Calculated properties

We ran MACE-MPA-0 (machine-learned potential) on orthorhombic Ni$_3$CoB$_2$ (Fmm2, No. 42) and found that its ΔE$_f$ is -0.27 eV/atom.
When orthorhombic SnAu$_2$Ag (Pmm2, No. 25) (uniaxial ε_[010] = +3.6%, ε$_⊥$ = 0) is calculated with DFT (r2SCAN), the ⟨d$_{NN}$⟩ is 2.946 Å, the minimum distance from Ag to its nearest neighbors is 2.941 Å and the longest Ag bond length in the first coordination shell is 3.075 Å.
We ran DFT (r2SCAN) on Li2PdIn (F-43m) (at 5 GPa) and found that its cell volume per atom is 15.0 Å^3/atom.
We ran DFT (PBEsol) on tetragonal VTaO$_4$ (P$\bar{4}$2$_1$m, No. 113) (using the TaNbO$_4$ cell parameters) and found that its total magnetic moment per atom is 0.33 μB per atom.
When clinopyroxene magnesium metagermanate (C2/c, No. 15) (pressure: 6 GPa) is calculated with PBEsol+D3(BJ), the average electron effective mass is 0.35 mₑ.
We ran DFT (r2SCAN) on a nanosheet of ordered GeS$_{0.5}$Se$_{0.5}$ (remark: doubtful: it relaxed to a cell whose proportions differ from the given one's by over 8%) and found that its ionisation energy is 5.29 eV.
When AgAl (R-3m) (started as CuPt type) is calculated with EAM (force field) (remark: doubtful: it relaxed to a cell whose proportions differ from the given one's by over 8%), the relative energy E$_{rel}$ (reference: Cmmm structure) is -26.73 meV/atom.
When monoclinic Si$_5$C$_3$ (Pm, No. 6) (pressure: 12 GPa) is calculated with DFT (r2SCAN), the cell volume per atom is 10.8 Å^3/atom.
When WMo7N8 (P2/m) (-0.5% biaxial strain in the (100) plane) is calculated with DFT (PBE), the cell volume per atom is 10.0 Å^3/atom.
We ran vdW-DF-cx on rhombohedral NiZnC$_2$O$_6$ (R$\bar{3}$, No. 148) and found that its total magnetic moment per atom is 0.20 μB per atom.
We ran DFT (PBE) on tetragonal ordered Sn$_{0.5}$Ge$_{1.5}$Hf (I$\bar{4}$m2, No. 119) and found that its ΔE$_f$ is 0.29 eV/atom.
We ran GFN1-xTB (tight binding) on cubic ordered Sn$_{0.25}$Si$_{0.75}$C (P$\bar{4}$3m, No. 215) and found that its G$_H$ is 116.2 GPa, its E$_{VRH}$ is 289.9 GPa, its elastic stiffness c11 is 297.8 GPa, its elastic stiffness c12 is 138.2 GPa and its elastic stiffness c44 is 149.4 GPa.
We ran DFT (PBE) on Cs2TlBiBr6 (Fm-3m) (-0.8% biaxial strain in the (001) plane) and found that its average electron effective mass is 0.24 mₑ.
We ran Stillinger-Weber (force field) on tetragonal ordered Cd$_{0.5}$Hg$_{0.5}$S (P$\bar{4}$m2, No. 115) and found that its bulk modulus B$_0$ is 65 GPa.
We ran DFT (PBEsol) on Fe3Pd (P-6m2) (remark: doubtful) and found that its ΔE$_f$ is 0.16 eV/atom.
We ran DFT (PBEsol) on tetragonal CrNbN$_2$ (P4/mmm, No. 123) and found that its average DOS within approximately ±0.2 eV of the Fermi level is 0.452 states/eV per atom, its average Fermi velocity is 5.954 10⁵ m/s, its near-E$_F$ spin polarization is 2.65 % and its highest spin magnetic moment among all atomic sites is 2.370 Bohr magnetons.
When trigonal Na$_4$PNBr$_2$ (P3m1, No. 156) (using the Na$_4$PNCl$_2$ cell parameters) is calculated with PBE+D3, the average DOS within approximately ±0.2 eV of the Fermi level is 0.176 states/eV per atom.
When orthorhombic SnTaHfO$_6$ (Imm2, No. 44) is calculated with SevenNet-0 (machine-learned potential), the cell volume per atom is 11.4 Å^3/atom.
We ran PET-OMat-S (machine-learned potential) on monoclinic Nb$_3$Te$_5$Se (Cm, No. 8) and found that its cell volume per atom is 25.4 Å^3/atom.
We ran r2SCAN0 on trigonal Zn$_2$MgO$_3$ (P3m1, No. 156) and found that its calculated direct band gap is 3.922 eV. In experiments on Zn2MgO3 (alloy, P63mc), the band gap is 3.99 eV (film, optical transmission).
When monoclinic Ga$_3$Sc$_2$Y$_3$N$_8$ (Cm, No. 8) (using the Y$_3$Sc$_2$In$_3$N$_8$ cell parameters) is calculated with DFT (r2SCAN), the ⟨d$_{NN}$⟩ is 2.116 Å and the average of the 6 shortest interatomic distances from the Ga site is 2.343 Å.
When trigonal Hg$_3$Cd$_3$S$_5$Se (P3m1, No. 156) ((0001)-plane biaxial strain: -1%) is calculated with DFT (r2SCAN), the strain energy is 1.660 meV/atom and the average in-plane stress (tensile positive) is -0.913 GPa.
When Ni2GeSi (Pmc21) is calculated with WC (remark: doubtful: it includes the strain energy of another functional's geometry), the ΔE$_f$ is -0.43 eV/atom.
We ran DFT-LDA on orthorhombic indium monochloride (InCl) (Cmcm, No. 63) (uniaxial strain ε = -2.4% along [010]) and found that its calculated electronic band gap is 0.73 eV.
When tetragonal Zn$_2$MnLa (P4/mmm, No. 123) ((001)-plane biaxial strain: -1.5%) is calculated with DFT (PBEsol), the average DOS within approximately ±0.2 eV of the Fermi level is 0.748 states/eV per atom, the average Fermi velocity is 3.890 10⁵ m/s, the near-E$_F$ spin polarization is -8.83 %, the highest spin magnetic moment among all atomic sites is 3.319 Bohr magnetons, the strain energy is 1.844 meV/atom and the average in-plane stress (tensile positive) is -1.051 GPa.
We ran DFT-LDA on a sheet of BiAsS3 and found that its ionisation energy is 6.38 eV.
We ran MACE-MPA-0 (machine-learned potential) on orthorhombic Ti$_2$SnSr$_3$O$_9$ (Cmmm, No. 65) ((001)-plane biaxial strain: +0.8%) and found that its cell volume per atom is 12.9 Å^3/atom.
We ran DFT (r2SCAN) on a sheet of HfTiS6 (+2% biaxial strain in its plane) and found that its calculated electronic band gap is 0.96 eV.
When PbSn4Te5 (I4/mmm) is calculated with DFT (r2SCAN), the calculated direct band gap is 0.305 eV.
When TaNbGe4 (P2) is calculated with SCAN, the average DOS within approximately ±0.4 eV of the Fermi level is 0.319 states/eV per atom.
We ran DFT (PBEsol) on Al5Co2MnPtNi (Pm) and found that its a-axis length is 6.441 Å, its length of lattice vector b is 2.862 Å, its unit-cell parameter c is 6.573 Å, its crystal density is 7.698 g cm⁻³, its ⟨d$_{NN}$⟩ is 2.473 Å and its angle between the a and c axes of the conventional cell is 91.41 degrees.
We ran DFT (PBEsol) on antifluorite dirubidium selenide (Fm$\bar{3}$m, No. 225) and found that its ν$_H$ is 0.304, its longitudinal acoustic velocity (polycrystalline average) is 2.749 km s⁻¹, its aggregate shear-wave velocity V$_S$ is 1.459 km s⁻¹ and its Debye temperature from elastic wave velocities is 140.0 K.